Calculated properties

When Hf$_4$Te$_{23}$ [#12] is calculated with r2SCAN+D4, the mass density is 6.33 g/cm^3, the energy relative to competing phases is 36 meV/atom and the D(E$_F$) is 0.19 per eV per atom. When NaFe$_2$(AsO$_4$)(SO$_4$)$_2$ [#2] is calculated with r2SCAN+rVV10, the rigidity modulus is 36 GPa and the modulus of elasticity in tension is 87 GPa. We ran DFT-HSE06 on Al$_2$Se$_3$ [#9] and found that its calculated band gap is 2.90 eV. Experiment gives it a band gap of 3.1 eV (α, monoclinic). When SrHfZn$_3$ [#166] is calculated with r2SCAN+rVV10, the magnetic moment is 0.00 μ_B/atom. We ran DFT-r2SCAN on O$_{i}$ in La$_8$Ni$_3$CoO$_{16}$ [#12] and found that its binding energy (BE) of one additional O atom is 1.27 eV, its V(host + one O atom) − V(host) is -3.2 Å³, its change in total magnetic moment of the cell on adding one O atom is 0.08 Bohr magnetons and its abs(ΔV) for one added O atom is 3.2 Å³. When Ba$_2$Pa$_2$O$_7$(331) surface [#227] is calculated with r2SCAN+rVV10 (remark: may be polar), the surface energy per unit area is 1.28 J m-2. We ran DFT-r2SCAN on HfTiV$_4$Mo$_2$O$_{20}$ [#1] and found that its atomic volume is 15.9 Å3/atom. We ran DFT-HSE06 on B3 AlAs and found that its formation energy is -0.61 eV/atom. In the lab, AlAs (F-43m) shows a formation enthalpy of -120 kJ/mol (298 K, thermochemical tables). We ran DFT-r2SCAN on CoBe(210) surface [#221] (non-spin-polarized) and found that its work function φ is 4.63 eV. When TiC(20$\bar{2}$1) surface [#194] is calculated with DFT-r2SCAN, the surface energy per unit area is 2.43 J m-2. Measurements on TiC (Fm-3m) find a mean surface energy of 1.19 J/m² (polycrystal). We ran DFT-r2SCAN on LuCu(150) surface [#63] and found that its work function φ is 3.28 eV. We ran r2SCAN+rVV10 on NiRuTe$_4$ [#14] and found that its magnetic moment is 0.00 μ_B/atom.